{"formula": "layered perovskite TiSr2O4", "xc": "GGA-PBEsol", "cell volume per atom [Å3/atom]": 13.4, "experiment": "volume = 13.58 Å³/atom (diffraction)"}
{"formula": "cubic SnHf3O8", "sg": "P-43m", "xc": "TM", "cell volume per atom [Å3/atom]": 11.0}
{"formula": "orthorhombic Na4Ag2SbBi", "sg": "Amm2", "xc": "GGA-PBEsol", "cell volume per atom [Å3/atom]": 26.2}
{"formula": "orthorhombic Ga6ScY5La3", "sg": "F222", "xc": "PET-MAD-S 1.6 (machine-learned potential)", "cell volume per atom [Å3/atom]": 26.8}
{"formula": "orthorhombic VCsSe3", "sg": "C222_1", "xc": "GGA-PBEsol", "cell volume per atom [Å3/atom]": 27.3}
{"formula": "orthorhombic SnZrS4", "sg": "Pmc2_1", "xc": "rVV10", "cell volume per atom [Å3/atom]": 23.7}
{"formula": "monoclinic Co4RhRu2", "sg": "Cm", "xc": "SevenNet-0 (machine-learned potential)", "cell volume per atom [Å3/atom]": 12.3}
{"formula": "Ag2TlInS4", "sg": "I-4", "xc": "r²SCAN", "cell volume per atom [Å3/atom]": 25.1}
{"formula": "trigonal W3Zr2HfN6", "sg": "P3", "xc": "PET-MAD-S 1.6 (machine-learned potential)", "cell volume per atom [Å3/atom]": 11.7}
{"formula": "monoclinic Bi4Te3", "sg": "C2/m", "xc": "PET-OMat-S+D3(BJ) (machine-learned potential)", "cell volume per atom [Å3/atom]": 33.9, "experiment": "Bi4Te3 (R-3m): volume = 34.22 Å³/atom (diffraction)"}
{"formula": "orthorhombic Li2NaAsO4", "sg": "Pmn2_1", "xc": "HSE", "cell volume per atom [Å3/atom]": 11.5}
{"formula": "KAcCl4", "sg": "Fd-3m", "xc": "r²SCAN", "cell volume per atom [Å3/atom]": 31.3}